Calculated properties

Within r²SCAN, BeO (space group P42/mnm) (-3% uniaxial strain along [100], other dimensions held) is found to have a direction-averaged hole mass m_h (harmonic mean) of 3.531 m0, a total energy per atom referenced to zero strain of 7.454 meV atom⁻¹ and a uniaxial stress (+ tensile, − compressive) of -10.55 GPa. Nb2Ag (space group P4/nmm, tetragonal) was studied in PBEsol, where its min. optical phonon freq. at Γ (imag. as negative) equals 73.91 cm⁻¹. Within rVV10, C6H18N8O6Te2 (space group P-1, triclinic) is found to have a min. optical phonon freq. at Γ (imag. as negative) of 25.73 cm⁻¹. Fe2TeSe6 (space group P4_2/mnm, tetragonal) was studied in r²SCAN, where its atomic volume equals 23.3 Å³ per atom. Cs2KVBr6 (space group Fm-3m, cubic) (antiferromagnetic order between adjacent (111) planes) was studied in PBEsol, where its largest local spin magnetic moment μ_spin equals 1.863 μ_B and its energy difference E − E_FM (reference initialized as FM) equals 12.87 meV per V atom. CSe2 (space group P4_2/mnm, tetragonal) (at a pressure of 6 GPa) was studied in HLE17, where its conduction-band effective mass equals 0.74 m0. BaNbP2 (space group R-3m, rhombohedral) was studied in PBEsol, where its formation energy per atom equals -0.85 eV/atom. Within PBEsol, Ti3NbRu2 (space group P4/mmm, tetragonal) (remark: without LO-TO splitting) is found to have a highest Γ-point phonon frequency of 344 cm⁻¹. PbCdS2 (space group I-42d, tetragonal) was studied in PBEsol, where its conduction-band effective mass equals 0.45 m0. Within PET-OMat-S (machine-learned potential), PbMgSn3Se2Te3 (space group Amm2, orthorhombic) ((001) biaxial strain, ε_∥ = +1%, ε_⊥ = 0) is found to have a total energy per atom referenced to zero strain of 1.923 meV atom⁻¹ and a mean in-plane stress σ_∥ (positive = tensile) of 0.978 GPa. IrPd2 (space group I4/mmm) (at 4 GPa) was studied in r²SCAN, where its N(E) within ~0.2 eV of E_F equals 1.682 states/eV per atom and its average v_F equals 3.356 10⁵ m/s. Within HSE06, NbAg2 (space group P6/mmm, hexagonal) (in the NbCu2 lattice) is found to have a bulk modulus of 406 GPa. RuTiTaO6 (space group P42nm) (-1.5% biaxial strain in the (001) plane, other dimensions held) was studied in PBEsol, where its net spin moment equals 0.11 μB/atom. Within PBEsol, Na2CuSnCl6 (space group R3, rhombohedral) (at a pressure of 0.5 GPa) is found to have a N(E) within ~0.2 eV of E_F of 0.186 states/eV per atom. Within PBEsol, Sc2FeGe4Sn2 (space group I4/mmm, tetragonal) (remark: without LO-TO splitting) is found to have a highest Γ-point phonon frequency of 257 cm⁻¹. Within PET-OMat-S (machine-learned potential), In2Ga3Al2As7 (space group R3m, rhombohedral) is found to have an atomic volume of 25.4 Å³ per atom. Within r²SCAN, IrGa (space group Pnma, orthorhombic) is found to have an atomic volume of 14.8 Å³ per atom. As measured, IrGa (Pm-3m) has a volume of 13.55 Å³/atom (diffraction). Within HSE06, FrCrTe2 (space group R-3m, rhombohedral) (in the FrCrSe2 lattice) is found to have a mean nearest-neighbour distance of 2.872 angstrom and a ⟨d⟩ from the Te site to its 3 NNs of 2.664 angstrom. Within vdW-DF, GaS (space group R-3m) (-1% biaxial strain in the (10-10) plane) is found to have a calculated energy band gap of 1.87 eV. As measured, GaS (3-layer polytype, R-3m) has a band gap of 2.55 eV (film, room-temperature photoluminescence). Within PBEsol, TiMoNi2Al4 (space group Pmm2) is found to have a formation energy per atom of -0.35 eV/atom. Within vdW-DF3-opt1, Ta3Nb4 (space group R3m, rhombohedral) is found to have a N(E) within ~0.2 eV of E_F of 1.465 states/eV per atom. Within DD-r2SCANH, Cs2AuBi (space group Cmcm) is found to have a calculated energy band gap of 1.63 eV. Zn3Hg5Se4Te4 (space group Cm, monoclinic) (P1 atomic arrangement with 50% mixed pairs) was studied in HSE06, where its calculated energy band gap equals 0.20 eV. Within PET-OMat-S (machine-learned potential), Y2Ru3Li (space group R-3m) is found to have a min. optical phonon freq. at Γ (imag. as negative) of 74.65 cm⁻¹.